crystal & space group & case & measured & theory & remark & result \\
\hline
SnSiO4 & P-6m2 & - & - & LDA & - & volume 21.9 Å³/atom \\
MnPtGa & F-43m & on the lattice of MnPtSb & - & r2SCAN & - & lowest optical phonon at the zone centre (negative if imaginary) 110.3 cm⁻¹ \\
ReO3-type WO3 & - & -0.8% uniaxial strain along [001] & unstrained WO3 (P21/c): smallest direct gap = 3.5 eV (direct optical gap, photoelectrochemical) & PBE0@PBE & - & theoretical smallest direct gap 3.833 eV \\
MoAg & Cmmm & +3% uniaxial strain along [100] & - & AM05 & - & volume 15.8 Å³/atom \\
Hf2ZrCAs & R3m & - & - & PET-MAD-S 1.6 (machine-learned potential) & - & shear modulus (Hill average) 63.15 GPa; Young's modulus (Hill average) 161.8 GPa; elastic constant C11 198.6 GPa; elastic constant C12 57.87 GPa; elastic constant C13 92.77 GPa; elastic constant C33 240.2 GPa \\
BaPd2PGe & P4mm & - & - & rVV10 & - & density of states within about 0.2 eV of the Fermi level 0.421 states/eV per atom \\
CaLuAl4Ge4 & P2/m & on the lattice of SrLuAl4Ge4 & - & PBE & - & density of states within about 0.2 eV of the Fermi level 0.218 states/eV per atom \\
GaAl & R-3m & - & - & PBE & - & density of states within about 0.2 eV of the Fermi level 0.405 states/eV per atom; mean Fermi velocity 13.94 10⁵ m/s \\
Fe5Co3 & Im-3m & - & - & WC & - & density of states within about 0.2 eV of the Fermi level 0.510 states/eV per atom; spin polarisation near the Fermi level -32.18 %; largest spin moment on one atom 2.677 μB \\
SnGe3Se4 & Pm & - & - & rev-vdW-DF2 & - & hole mass (harmonic mean over directions) 0.355 m_e \\
Sr2RuO2S2 & Imm2 & +2% biaxial strain in the (001) plane & - & SevenNet-l3i5 (machine-learned potential) & - & volume 19.0 Å³/atom \\
Ga2AlN3 & R3 & +1.2% biaxial strain in the (0001) plane & - & PBE & - & energy relative to the unstrained cell 4.160 meV/atom; mean in-plane stress, positive in tension 4.775 GPa \\
half-Heusler HfPtGe & F-43m & - & - & r2SCAN & - & electron effective mass 1.01 m_e \\
ZrO2 & P42/nmc & -2.4% biaxial strain in the (001) plane, other dimensions held & unstrained ZrO2 (tetragonal, P42/nmc): band gap = 5.8 eV & PBE0@PBE & - & theoretical band gap 6.86 eV \\
MnSe & P63/mmc & - & MnSe (P63mc): volume = 24.70 Å³/atom (diffraction) & SevenNet-l3i5 (machine-learned potential) & not the ground state & volume 19.2 Å³/atom \\
SnGe3Te4 & R-3m & - & - & PBEsol & - & lattice constant a 4.237 Å; lattice constant c 41.70 Å; density 6.509 g/cm³; mean distance to the nearest neighbour 2.981 Å; shortest distance from Ge to its first shell of neighbours 2.960 Å; longest distance from Ge to its first shell of neighbours 2.965 Å \\